Computed values

Calculations on B₆C (#166) with DFT (r2SCAN) yield a magnetization M of 0.00 μ_B/atom. With hybrid DFT (HSE06), we obtain for Na₂SnTeO₆ (#14) a formation enthalpy of -1.47 eV per atom. With DFT (r2SCAN), we obtain for Sc₃GaO₆ (213̄4) (#148) an EA (semi-local DFT) of 1.40 eV and an IE (semilocal DFT) of 6.36 eV. With RPBE, we obtain for the (0001) surface of Sr2Pd3 (P63/mmc) an adsorption energy of atomic nitrogen at the GGA-RPBE level of 0.93 eV. Calculations on Mo5Be2B4 (Cmmm) with DFT (r2SCAN) yield a shear modulus G of 209 GPa and a Young's modulus E of 505 GPa. Calculations on Sn₃GeO₅ (#4) (pH: 7) with a Pourbaix diagram (r²SCAN, with tabulated energies of ions and oxides) yield a Pourbaix decomposition energy at pH 7 and 1.23 V of 0.97 eV per atom, a proportion of atoms other than O and H forming aqueous or gaseous species at 1.23 V and pH 7 of 25 % and a V(O-containing solid products)/V(parent) at pH 7, E = 1.23 V of 0.7. With DFT (r2SCAN), we obtain for Ni₂Ir₁₃ (#2) a formation enthalpy of 0.01 eV per atom. Calculations on YCu₅Si₃ (#62) with DFT (r2SCAN) yield a magnetization M of 0.00 μ_B/atom. Calculations on KTi₄S₈ (#166) with DFT (r2SCAN) yield a compression modulus of 27 GPa. With DFT (r2SCAN), we obtain for yttrium ruthenate (Y₂Ru₂O₇) (#227) (remark: the magnetic order is undecided) a maximum atomic magnetic moment μ_max of 1.18 μ_B and a saturation magnetic polarisation Js of 0.00 T. Experiment gives it an ordered moment of 1.36 μB (cubic pyrochlore, for Ru, neutron powder diffraction). With DFT (r2SCAN), we obtain for Sc₄In₃Ga (#123) (remark: the magnetic order is undecided) a magnetization M of 0.00 μ_B/atom. With a search for hops corrected in HSE06 (with a learned potential, which alone relaxed some or all structures), we obtain for zircon-type gadolinium orthovanadate (ion: H, by: interstitial, directions: 1) a HSE06-calculated migration energy Em of H_i along the easiest route of 0.34 eV. Calculations on Ti₂TcIr (221) (#225) with r²SCAN+rVV10 yield an electron work function of 4.01 eV. With DFT-PBEsol, we obtain for La₃TiO (211) (#221) a surface energy σ of 1.11 J/m^2. With r²SCAN+rVV10, we obtain for Ba₃ZnON₂ (#123) a formation enthalpy of -1.27 eV per atom. Calculations on Th₇Os₃ (#186) with DFT (r2SCAN) (remark: another defect is cheaper) yield an energy cost of the most favourable interchange of two atoms of different species of 4.06 eV. With DFT (r2SCAN), we obtain for V_{Mo}⁰ in orthorhombic gadolinium molybdate (Mo-rich) a formation energy E_f of 11.65 eV. Calculations on CsBiMgSe₃ (#11) with r²SCAN+rVV10 yield a V/N of 33.8 Å3/atom. Calculations on Sc₄C₂S (#166) with r²SCAN+rVV10 (remark: the magnetic order is undecided) yield a maximum atomic magnetic moment μ_max of 0.04 μ_B, a saturation magnetic polarisation Js of 0.04 T and an abs(P(EF)) of 42 %. With r²SCAN+D4, we obtain for YAlC (021) (#63) an electron work function of 2.87 eV. Calculations on Cu₄ZrTe₄ (#215) with DFT (r2SCAN) yield a compression modulus of 60 GPa. With hybrid DFT (HSE06), we obtain for LiMgVO4 (Cmcm) a computed minimum direct band gap of 5.20 eV. In the lab, it shows a band gap of 3.43 eV (powder, UV-Vis diffuse reflectance). Calculations on Na₂ZrS₃ (#12) with r²SCAN+rVV10 yield a magnetization M of 0.00 μ_B/atom. Calculations on Bi₈OsSb₃S₁₆Br₄ (#2) with r²SCANh yield a formation enthalpy of -0.40 eV per atom.